{"formula": "Sc3SnC2", "sg": "P63/mmc", "xc": "SevenNet-l3i5 (machine-learned potential)", "elastic tensor component C44 [GPa]": 61.14, "Poisson's ratio from the Hill-averaged bulk and shear moduli": 0.244, "longitudinal wave speed cL in a polycrystal [km s⁻¹]": 6.098, "transverse acoustic velocity vT in polycrystalline form [km s⁻¹]": 3.546, "θD from the mean sound velocity [K]": 458.6}
{"formula": "MgCdCu3Al", "sg": "P6_3mc", "xc": "PET-OMAD-S (machine-learned potential)", "elastic tensor component C44 [GPa]": 41.27, "Poisson's ratio from the Hill-averaged bulk and shear moduli": 0.280, "longitudinal wave speed cL in a polycrystal [km s⁻¹]": 4.922, "transverse acoustic velocity vT in polycrystalline form [km s⁻¹]": 2.720, "θD from the mean sound velocity [K]": 370.8}
{"formula": "Mn3NiS6", "sg": "R-3", "xc": "PET-OMat-S (machine-learned potential)", "elastic tensor component C44 [GPa]": 31.73, "Poisson's ratio from the Hill-averaged bulk and shear moduli": 0.217, "longitudinal wave speed cL in a polycrystal [km s⁻¹]": 4.941, "transverse acoustic velocity vT in polycrystalline form [km s⁻¹]": 2.971, "θD from the mean sound velocity [K]": 388.9}
{"formula": "RhCoAl2", "sg": "Fm-3m", "xc": "r²SCAN", "elastic tensor component C44 [GPa]": 133.5, "Poisson's ratio from the Hill-averaged bulk and shear moduli": 0.273, "longitudinal wave speed cL in a polycrystal [km s⁻¹]": 6.955, "transverse acoustic velocity vT in polycrystalline form [km s⁻¹]": 3.889, "θD from the mean sound velocity [K]": 558.4}
{"formula": "Ta3Mn8Mg", "sg": "P3m1", "xc": "MACE-MPA-0 (machine-learned potential)", "elastic tensor component C44 [GPa]": 54.79, "Poisson's ratio from the Hill-averaged bulk and shear moduli": 0.356, "longitudinal wave speed cL in a polycrystal [km s⁻¹]": 5.036, "transverse acoustic velocity vT in polycrystalline form [km s⁻¹]": 2.380, "θD from the mean sound velocity [K]": 338.2}
{"formula": "Pb6SSe3Te2", "sg": "P3m1", "xc": "PET-OMAD-S (machine-learned potential)", "elastic tensor component C44 [GPa]": 41.86, "Poisson's ratio from the Hill-averaged bulk and shear moduli": 0.293, "longitudinal wave speed cL in a polycrystal [km s⁻¹]": 3.037, "transverse acoustic velocity vT in polycrystalline form [km s⁻¹]": 1.643, "θD from the mean sound velocity [K]": 176.6}
{"formula": "Ag8Si", "sg": "I4/mmm", "xc": "MACE-MPA-0 (machine-learned potential)", "elastic tensor component C44 [GPa]": 36.72, "Poisson's ratio from the Hill-averaged bulk and shear moduli": 0.379, "longitudinal wave speed cL in a polycrystal [km s⁻¹]": 3.441, "transverse acoustic velocity vT in polycrystalline form [km s⁻¹]": 1.518, "θD from the mean sound velocity [K]": 196.2}
{"formula": "Rb2CaBr2I2", "sg": "I4/mmm", "xc": "PET-MAD-S 1.6 (machine-learned potential)", "elastic tensor component C44 [GPa]": 3.66, "Poisson's ratio from the Hill-averaged bulk and shear moduli": 0.290, "longitudinal wave speed cL in a polycrystal [km s⁻¹]": 2.572, "transverse acoustic velocity vT in polycrystalline form [km s⁻¹]": 1.398, "θD from the mean sound velocity [K]": 133.3}
{"formula": "Al5As4P", "sg": "I-4", "xc": "GFN1-xTB (tight binding)", "elastic tensor component C44 [GPa]": 40.88, "Poisson's ratio from the Hill-averaged bulk and shear moduli": 0.307, "Vickers hardness (empirical model) [GPa]": 4.548, "longitudinal wave speed cL in a polycrystal [km s⁻¹]": 5.493, "transverse acoustic velocity vT in polycrystalline form [km s⁻¹]": 2.899, "θD from the mean sound velocity [K]": 346.6}
{"formula": "WPt5", "sg": "P4/mmm", "xc": "PBEsol", "elastic tensor component C44 [GPa]": 95.63, "Poisson's ratio from the Hill-averaged bulk and shear moduli": 0.353, "longitudinal wave speed cL in a polycrystal [km s⁻¹]": 4.441, "transverse acoustic velocity vT in polycrystalline form [km s⁻¹]": 2.117, "θD from the mean sound velocity [K]": 287.1}
{"formula": "PtCo5Ni4", "sg": "P3m1", "xc": "SevenNet-0 (machine-learned potential)", "elastic tensor component C44 [GPa]": 62.44, "Poisson's ratio from the Hill-averaged bulk and shear moduli": 0.339, "longitudinal wave speed cL in a polycrystal [km s⁻¹]": 5.421, "transverse acoustic velocity vT in polycrystalline form [km s⁻¹]": 2.678, "θD from the mean sound velocity [K]": 394.8}
{"formula": "Pd9InSn2", "sg": "P4/mmm", "xc": "PET-OMat-S (machine-learned potential)", "elastic tensor component C44 [GPa]": 67.82, "Poisson's ratio from the Hill-averaged bulk and shear moduli": 0.345, "longitudinal wave speed cL in a polycrystal [km s⁻¹]": 4.352, "transverse acoustic velocity vT in polycrystalline form [km s⁻¹]": 2.115, "θD from the mean sound velocity [K]": 278.1}
{"formula": "Li4IrO4", "sg": "I4/m", "xc": "r²SCAN", "remark": "not the ground state", "elastic tensor component C44 [GPa]": 32.00, "max. atomic spin moment ms [μB]": 1.470, "Poisson's ratio from the Hill-averaged bulk and shear moduli": 0.315, "longitudinal wave speed cL in a polycrystal [km s⁻¹]": 4.530, "transverse acoustic velocity vT in polycrystalline form [km s⁻¹]": 2.352, "θD from the mean sound velocity [K]": 359.0}
{"formula": "LuPt2Al2", "sg": "P4/nmm", "xc": "SevenNet-0 (machine-learned potential)", "elastic tensor component C44 [GPa]": 13.35, "Poisson's ratio from the Hill-averaged bulk and shear moduli": 0.455}
{"formula": "Ta5Mo", "sg": "P-3m1", "xc": "MACE-MPA-0 (machine-learned potential)", "elastic tensor component C44 [GPa]": 57.90, "Poisson's ratio from the Hill-averaged bulk and shear moduli": 0.404, "longitudinal wave speed cL in a polycrystal [km s⁻¹]": 4.228, "transverse acoustic velocity vT in polycrystalline form [km s⁻¹]": 1.694, "θD from the mean sound velocity [K]": 219.0}
{"formula": "NaLi2AcP2", "sg": "P-3m1", "xc": "MACE-MPA-0 (machine-learned potential)", "elastic tensor component C44 [GPa]": 40.00, "Poisson's ratio from the Hill-averaged bulk and shear moduli": 0.209, "longitudinal wave speed cL in a polycrystal [km s⁻¹]": 4.788, "transverse acoustic velocity vT in polycrystalline form [km s⁻¹]": 2.905, "θD from the mean sound velocity [K]": 349.0}
{"formula": "PtAuBi2", "sg": "P-3m1", "xc": "PET-OMat-S (machine-learned potential)", "elastic tensor component C44 [GPa]": 19.94, "Poisson's ratio from the Hill-averaged bulk and shear moduli": 0.378, "longitudinal wave speed cL in a polycrystal [km s⁻¹]": 2.855, "transverse acoustic velocity vT in polycrystalline form [km s⁻¹]": 1.266, "θD from the mean sound velocity [K]": 145.2}
{"formula": "Nb2AuAl3", "sg": "R-3m", "xc": "PBEsol", "elastic tensor component C44 [GPa]": 109.4, "Poisson's ratio from the Hill-averaged bulk and shear moduli": 0.226, "longitudinal wave speed cL in a polycrystal [km s⁻¹]": 6.215, "transverse acoustic velocity vT in polycrystalline form [km s⁻¹]": 3.699, "θD from the mean sound velocity [K]": 485.6}
{"formula": "Sr3ZrFe2O9", "sg": "P4/mmm", "xc": "SevenNet-l3i5 (machine-learned potential)", "elastic tensor component C44 [GPa]": 63.76, "Poisson's ratio from the Hill-averaged bulk and shear moduli": 0.282, "longitudinal wave speed cL in a polycrystal [km s⁻¹]": 6.674, "transverse acoustic velocity vT in polycrystalline form [km s⁻¹]": 3.678, "θD from the mean sound velocity [K]": 518.3}
{"formula": "MnPtGa2", "sg": "P4/mmm", "xc": "MACE-MPA-0 (machine-learned potential)", "remark": "not the ground state", "elastic tensor component C44 [GPa]": 43.99, "Poisson's ratio from the Hill-averaged bulk and shear moduli": 0.357, "longitudinal wave speed cL in a polycrystal [km s⁻¹]": 4.339, "transverse acoustic velocity vT in polycrystalline form [km s⁻¹]": 2.047, "θD from the mean sound velocity [K]": 281.5}
{"formula": "Sc3Ag2In", "sg": "P4/mmm", "xc": "PET-OMat-S (machine-learned potential)", "elastic tensor component C44 [GPa]": 49.22, "Poisson's ratio from the Hill-averaged bulk and shear moduli": 0.320, "longitudinal wave speed cL in a polycrystal [km s⁻¹]": 4.318, "transverse acoustic velocity vT in polycrystalline form [km s⁻¹]": 2.223, "θD from the mean sound velocity [K]": 268.0}
{"formula": "Au4B", "sg": "R-3m", "xc": "PET-OMAD-S (machine-learned potential)", "elastic tensor component C44 [GPa]": 27.44, "Poisson's ratio from the Hill-averaged bulk and shear moduli": 0.425, "longitudinal wave speed cL in a polycrystal [km s⁻¹]": 3.281, "transverse acoustic velocity vT in polycrystalline form [km s⁻¹]": 1.184, "θD from the mean sound velocity [K]": 160.0}
{"formula": "niobium arsenide", "sg": "I4_1md", "case": "lattice fixed to that of NbP", "xc": "rev-vdW-DF2", "elastic tensor component C44 [GPa]": 91.61, "Poisson's ratio from the Hill-averaged bulk and shear moduli": 0.317, "longitudinal wave speed cL in a polycrystal [km s⁻¹]": 6.707, "transverse acoustic velocity vT in polycrystalline form [km s⁻¹]": 3.474, "θD from the mean sound velocity [K]": 458.6, "experiment": "unstrained NbAs (Weyl semimetal phase, I41md): Debye temperature = 450 K (single crystal, calorimetric, thermal relaxation calorimetry)"}
{"formula": "Sr3Ag2Zn2As4", "sg": "P-3m1", "xc": "PET-MAD-S 1.6 (machine-learned potential)", "elastic tensor component C44 [GPa]": 26.06, "Poisson's ratio from the Hill-averaged bulk and shear moduli": 0.256, "longitudinal wave speed cL in a polycrystal [km s⁻¹]": 4.124, "transverse acoustic velocity vT in polycrystalline form [km s⁻¹]": 2.361, "θD from the mean sound velocity [K]": 270.7}